Simulation summary

AuCdAs (space group P3m1) by HSE06 (remark: doubtful: it relaxed to a cell whose proportions differ from the given one's by over 8%) => lowest zone-centre optic mode frequency (negative when imaginary) 71.71 cm-1
ε-titanium monoxide by r²SCAN => lowest zone-centre optic mode frequency (negative when imaginary) 254.6 cm-1
HgTe (space group F-43m), -2.4% biaxial strain in the (001) plane by r²SCAN => lowest zone-centre optic mode frequency (negative when imaginary) 102.7 cm-1, average lattice thermal conductivity at room temperature 0.996 W/m·K, in-plane (⊥ c) lattice thermal conductivity at room temperature 0.968 W/m·K, lattice thermal conductivity κ$_L$ along c at room temperature 1.052 W/m·K, mean phonon thermal conductivity κ$_{ph}$ at room temperature, excluding phonon-isotope scattering 0.998 W/m·K; vs experimental value: HgTe (F-43m): thermal conductivity = 2 W/(m K) (298 K, undoped); unstrained HgTe (F-43m): thermal conductivity = 2.5 W/(m K) (300 K); unstrained HgTe (sphalerite, F-43m): thermal conductivity = 2 W/(m K) (300 K)
CsSnP (space group R3m) by MACE-MPA-0 (machine-learned potential) => lowest zone-centre optic mode frequency (negative when imaginary) 62.75 cm-1
MgZn5S2Se4 (space group Cm) by r²SCAN => lowest zone-centre optic mode frequency (negative when imaginary) 50.29 cm-1, orientationally averaged electronic relative permittivity ε$_r$,∞ 5.654, n$_{avg}$ (long-wavelength limit, mean over directions) 2.378
Sr$_2$Li$_2$CoO$_2$S$_2$ (space group I4/mmm), +0.75% uniaxial strain along [001] by PBEsol => lowest zone-centre optic mode frequency (negative when imaginary) 99.27 cm-1
MgLuCu$_3$Ag (space group R3m) by r²SCAN => lowest zone-centre optic mode frequency (negative when imaginary) 83.17 cm-1
VIr$_2$Zn (space group P4/mmm), at 2 GPa by HSE06 => lowest zone-centre optic mode frequency (negative when imaginary) 76.49 cm-1
Ta$_6$C$_5$ (space group C2/m), -1% biaxial strain in the (001) plane by SevenNet-l3i5 (machine-learned potential) => lowest zone-centre optic mode frequency (negative when imaginary) 90.46 cm-1
TaNi$_5$ (space group P$\bar{6}$2m) by r²SCAN => lowest zone-centre optic mode frequency (negative when imaginary) 139.4 cm-1
N2S3O2 (space group C2/c), at 8 GPa by rVV10 => lowest zone-centre optic mode frequency (negative when imaginary) 64.03 cm-1
Na$_2$ZnO$_2$ (space group Ibam) by r²SCAN => lowest zone-centre optic mode frequency (negative when imaginary) -77.72 cm-1, orientationally averaged electronic relative permittivity ε$_r$,∞ 3.212, n$_{avg}$ (long-wavelength limit, mean over directions) 1.792
Ag2ZnSnS4 (space group I-42m), +1.5% biaxial strain in the (001) plane, other dimensions held by WC => lowest zone-centre optic mode frequency (negative when imaginary) 49.93 cm-1
NaKTe (space group F$\bar{4}$3m) by PBEsol => lowest zone-centre optic mode frequency (negative when imaginary) 110.9 cm-1, orientationally averaged electronic relative permittivity ε$_r$,∞ 3.967, n$_{avg}$ (long-wavelength limit, mean over directions) 1.992, linear birefringence (e-ray index minus o-ray index) 0.000
Mg2Al2S2Se3 (space group P-3m1) by PBEsol+D3(BJ) => lowest zone-centre optic mode frequency (negative when imaginary) 41.52 cm-1
Cd3SnSe4 (space group I-42m), -1% uniaxial strain along [100] by HSE06 => lowest zone-centre optic mode frequency (negative when imaginary) 37.19 cm-1
Cu$_2$ZnCl$_4$ (space group P$\bar{4}$2m) by GFN1-xTB (tight binding) => lowest zone-centre optic mode frequency (negative when imaginary) 64.87 cm-1
Hg$_4$ZnS$_2$Se$_3$ (space group Imm2) by PBEsol => lowest zone-centre optic mode frequency (negative when imaginary) 18.48 cm-1
V$_2$Pt (space group Fmmm) by r2SCAN+SOC => lowest zone-centre optic mode frequency (negative when imaginary) 120.7 cm-1
K2TlAsCl6 (space group R3), +1.6% biaxial strain in the (11-20) plane by r²SCAN => lowest zone-centre optic mode frequency (negative when imaginary) 34.79 cm-1
Ni$_2$CuGa (space group P4/mmm) by HSE12s => lowest zone-centre optic mode frequency (negative when imaginary) 136.4 cm-1
ZrPdAuSn (space group F$\bar{4}$3m), on the lattice of ZrPdCuSn by HSE12s => lowest zone-centre optic mode frequency (negative when imaginary) 108.0 cm-1
Hg$_2$Al (space group P2$_1$/m), on the lattice of Ag2Al by r²SCAN => lowest zone-centre optic mode frequency (negative when imaginary) 34.74 cm-1
SrPbCu2P2 (space group P-3m1), on the lattice of SrPbCu2As2 by PET-OMat-S (machine-learned potential) => lowest zone-centre optic mode frequency (negative when imaginary) 40.06 cm-1